* tantalum diphosphide (TaP2) (space group C2/m, no. 12): PET-OMAD-S (machine-learned potential) atomic volume 15.6 Å³/atom
* AlInMnNi (space group P4/mmm, no. 123), superlattice, 4/4 stacking: DFT (PBE) atomic volume 14.6 Å³/atom
* Ga2AsP (space group P-4m2, no. 115), superlattice, 2/2 stacking: GFN1-xTB (tight binding) atomic volume 23.2 Å³/atom
* Zn2SeS (space group P3m1, no. 156), superlattice, 4/4 stacking: PET-OMAD-S (machine-learned potential) atomic volume 20.8 Å³/atom
* ZrNbCN (space group P4/mmm, no. 123), superlattice, 1/1 stacking: DFT (PBE) atomic volume 11.8 Å³/atom
* Co2Ni2Si3Ge (space group P1), 2 + 2 superlattice: GFN1-xTB (tight binding) atomic volume 12.9 Å³/atom
* Cd4TeSSe2 (space group Cm, no. 8), superlattice, 1/1 stacking: PET-OMat-S (machine-learned potential) atomic volume 24.6 Å³/atom
* Ag (space group Fm-3m): DFT (PBEsol) atomic volume 16.7 Å³/atom; vs experimental value: volume 17.05 Å³/atom (293 K, diffraction)
* CdHgSe2 (space group P3m1, no. 156), superlattice, 2/2 stacking: optB88-vdW atomic volume 29.4 Å³/atom
* BaLaAl4 (space group P6/mmm, no. 191): PET-OMAD-S (machine-learned potential) atomic volume 26.2 Å³/atom
* Cd2TeSe (space group P3m1, no. 156): MACE-MPA-0 (machine-learned potential) atomic volume 33.5 Å³/atom
* MnFeNi2Ge2 (space group P-3m1, no. 164), superlattice, 1/1 stacking: PET-OMat-S (machine-learned potential) atomic volume 12.3 Å³/atom